Calculated properties

Within GGA-PBE, CoNiZnSn [P4mm] is found to have an average DOS within approximately ±0.2 eV of the Fermi level of 0.524 states/eV per atom, a spin polarization ratio near the Fermi energy of 6.37 % and a largest on-site spin moment of 0.728 μ_B.
Within GGA-PBE, L21 MnCo2Ge is found to have an average DOS within approximately ±0.2 eV of the Fermi level of 0.327 states/eV per atom, an average vF of 5.080 10⁵ m/s, a spin polarization ratio near the Fermi energy of 95.88 %, a largest on-site spin moment of 3.058 μ_B, a direction-averaged Drude plasma frequency of 4.513 eV and a direction-averaged ρλ of 13.22 10⁻¹⁶ Ω m². In the lab, it shows an ordered moment of 3.25 μB (for Mn, XMCD).
Within vdW-DF-cx, AgAlNCl [R3m] is found to have an average DOS within approximately ±0.2 eV of the Fermi level of 0.463 states/eV per atom.
Sn2SiC3 [Cm] was studied in PW91, where its average DOS within approximately ±0.2 eV of the Fermi level equals 0.234 states/eV per atom.
Within DFT-LDA, MoTaSe4 [P-6m2] is found to have an average DOS within approximately ±0.2 eV of the Fermi level of 0.437 states/eV per atom.
Within optB86b-vdW, Pt2Pd3Ge2V3 [P3m1] is found to have an average DOS within approximately ±0.2 eV of the Fermi level of 1.133 states/eV per atom, a spin polarization ratio near the Fermi energy of 18.34 % and a largest on-site spin moment of 1.350 μ_B.
Within SCAN, Ag3Ga3Sn2 [Pmm2] is found to have an average DOS within approximately ±0.2 eV of the Fermi level of 0.374 states/eV per atom.
A15 V3Pt was studied in DFT-LDA, where its average DOS within approximately ±0.2 eV of the Fermi level equals 1.411 states/eV per atom.
Within GGA-PBE, InTlBi2 [P3m1] (pressurized to 6 GPa) is found to have an average DOS within approximately ±0.2 eV of the Fermi level of 0.086 states/eV per atom.
NdO2 [Fm-3m] (pressurized to 4 GPa) was studied in rSCAN, where its average DOS within approximately ±0.2 eV of the Fermi level equals 1.739 states/eV per atom, its average vF equals 0.894 10⁵ m/s, its spin polarization ratio near the Fermi energy equals 99.93 % and its largest on-site spin moment equals 2.205 μ_B.
Within DFT-LDA, HgSn2ZnO4 [P4mm] is found to have an average DOS within approximately ±0.2 eV of the Fermi level of 0.088 states/eV per atom.
ordered W0.25Mo0.75N [Imm2] (uniaxial strain ∥ [001]: -3.6%, transverse dimensions constant) was studied in DFT-LDA, where its average DOS within approximately ±0.2 eV of the Fermi level equals 0.491 states/eV per atom, its ΔE vs. the undeformed cell equals 29.36 meV atom⁻¹ and its uniaxial stress (+ tensile, − compressive) equals -27.38 GPa.
ZrNiSi2 [Pmc2_1] was studied in r²SCAN, where its average DOS within approximately ±0.2 eV of the Fermi level equals 0.542 states/eV per atom.
Within rev-vdW-DF2, Fe2PAsSe6 [Cm] is found to have an average DOS within approximately ±0.2 eV of the Fermi level of 0.724 states/eV per atom.
FePtPdNi [Pmmm] (biaxial ε∥ = -2.4%, (100) plane) was studied in GGA-PBEsol, where its average DOS within approximately ±0.2 eV of the Fermi level equals 0.900 states/eV per atom, its spin polarization ratio near the Fermi energy equals -55.66 %, its largest on-site spin moment equals 3.087 μ_B, its ΔE vs. the undeformed cell equals 13.42 meV atom⁻¹ and its average in-plane stress (tensile positive) equals -7.195 GPa.
Within GGA-PBEsol, Co2Ni2VGe [P3m1] (pressurized to 5 GPa) is found to have an average DOS within approximately ±0.2 eV of the Fermi level of 0.967 states/eV per atom.